{"compound": "MgSiO₃ ilmenite", "system": "Ru-on-Si substitution (Ru_{Si}), 1 in 14", "method": "PBEsol", "net μ_spin per cell [μ_B]": 2, "maximum local spin moment [μ_B]": 1.196}
{"compound": "ordered AlAs₀.₂₅Sb₀.₇₅", "space_group": "I4̄2m", "system": "neutral As-on-Al antisite defect (As_{Al}) (site 2 of 2), 32-atom cell, from the pure elements", "method": "r2SCAN+rVV10", "formation energy [eV]": 1.86}
{"compound": "BeCdSn2As4", "space_group": "I-4", "system": "(100) surface, 5.8 Å film", "method": "PBEsol", "calculated Eg^dir [eV]": 0.651}
{"compound": "Co2Pd3Ni2", "space_group": "R3m", "method": "PBEsol+DMFT", "largest persistent d-electron local moment in the paramagnet [μ_B]": 1.842, "largest instantaneous d-shell magnetic moment [μ_B]": 1.984}
{"compound": "Ga₂BAs₂Sb (100)", "space_group": "Imm2", "system": "9.7 Å film", "method": "PBEsol", "calculated Eg^dir [eV]": 0.872}
{"compound": "SnCoY (100)", "space_group": "Pnma", "system": "14.4 Å film", "method": "r²SCAN", "E_vac − EF [eV]": 4.32}
{"compound": "ScWN3", "space_group": "P21/m", "method": "PBEsol", "θD from the mean sound velocity [K]": 410.2}
{"compound": "HfZnCu₂S₄", "space_group": "P4̄2m", "method": "LDA", "modulus of rigidity (Hill average) [GPa]": 19.94, "polycrystalline Young's modulus (Hill) [GPa]": 56.05, "second-order elastic constant C11 [GPa]": 122.2, "second-order elastic constant C12 [GPa]": 93.73, "second-order elastic constant C13 [GPa]": 86.44, "second-order elastic constant C33 [GPa]": 114.5}
{"compound": "La2Ru2Ga2C", "space_group": "C2/m", "method": "HSE06", "remark": "doubtful: it includes the strain energy of another functional's geometry", "E_form [eV per atom]": -0.63}
{"compound": "Zr₂Ge", "system": "thin (100)-oriented layer, about 8 Å thick, with Sn for the outermost Ge", "method": "HSE06", "average DOS within approximately ±0.2 eV of the Fermi level [states/eV per atom]": 0.863}
{"compound": "B1 ScSe", "experimental value": "volume 20.09 Å³/atom (diffraction)", "method": "r²SCAN", "mean atomic volume [Å^3/atom]": 20.4}
{"compound": "GaSrN (110)", "space_group": "P4/nmm", "system": "10.7 Å film", "method": "vdW-DF2", "E_vac − EF [eV]": 3.24}
{"compound": "CrGe2F6", "space_group": "P-1", "method": "BEEF-vdW", "E_form [eV per atom]": -2.28}
{"compound": "RhCaSiN (100)", "space_group": "P4/nmm", "system": "3.9 Å film", "method": "HISS+SOC", "remark": "doubtful: it includes the strain energy of another functional's geometry", "surface formation energy [J m-2]": 1.37}
{"compound": "Ti₈CN₄", "space_group": "R3̄m", "system": "Bi-on-Ti substitution (Bi_{Ti}) (3-fold site), 1 in 16", "method": "r²SCAN", "average DOS within approximately ±0.4 eV of the Fermi level [states/eV per atom]": 0.518}
{"compound": "ScBr₂I", "space_group": "C2/m", "system": "Zr-on-Sc substitution (Zr_{Sc}), 1 in 8", "method": "rVV10", "calculated largest eigenvalue gap in the neighborhood of the Fermi level [eV]": 1.841, "calculated HOMO-LUMO gap [eV]": 0.327}